According to r2SCAN+U, orthorhombic potassium vanadium trifluoride in Cmc2₁ has a highest magnetic moment on any atom of 2.22 μ_B, a saturation magnetization of 0.00 T and an E(lowest non-FM order) − E(FM) of -73.3 meV per magnetic atom.
At the r2SCAN+U level, tetragonal Ni₂MgO₄ in I4₁/amd shows a highest magnetic moment on any atom of 0.98 μ_B and a saturation magnetization of 0.33 T.
At the r2SCAN+rVV10 level, orthorhombic FeLuO₃ in Pnma shows a highest magnetic moment on any atom of 3.70 μ_B, a saturation magnetization of 0.00 T and an E(lowest non-FM order) − E(FM) of -228 meV per magnetic atom. Experiment gives it a saturation magnetisation of 0.0119 T (orthorhombically distorted perovskite). Experiment gives FeLuO3 (P63cm) an ordered moment of 2.84 μB (for Fe, at 6 K, by neutron diffraction, on a bulk sol-gel sample).
According to r2SCAN+U, Ac4NiMn3O12 in R-3 has a highest magnetic moment on any atom of 3.79 μ_B, a saturation magnetization of 0.61 T and an E(lowest non-FM order) − E(FM) of 26 meV per magnetic atom.
According to r²SCAN, cubic SnCo₄Zr₃ in Im3̄m has a highest magnetic moment on any atom of 1.39 μ_B, a saturation magnetization of 0.37 T, an absolute spin polarisation at the Fermi level of 77 % and an E(lowest non-FM order) − E(FM) of 88 meV per magnetic atom.
According to r²SCAN, ThCr2Si2-type BaCo2As2 in I4/mmm has a highest magnetic moment on any atom of 1.13 μ_B, a saturation magnetization of 0.00 T, an absolute spin polarisation at the Fermi level of 0.0 % and an E(lowest non-FM order) − E(FM) of -9.1 meV per magnetic atom.
According to r²SCAN, tetragonal Ti₃MnN₄ in I4/mmm has a highest magnetic moment on any atom of 3.43 μ_B, a saturation magnetization of 0.00 T, an absolute spin polarisation at the Fermi level of 0.0 % and an E(lowest non-FM order) − E(FM) of -25 meV per magnetic atom.
At the r2SCAN+U level, trigonal CrCoCu₂O₄ in P3̄m1 shows a highest magnetic moment on any atom of 2.40 μ_B, a saturation magnetization of 0.00 T and an E(lowest non-FM order) − E(FM) of -33 meV per magnetic atom.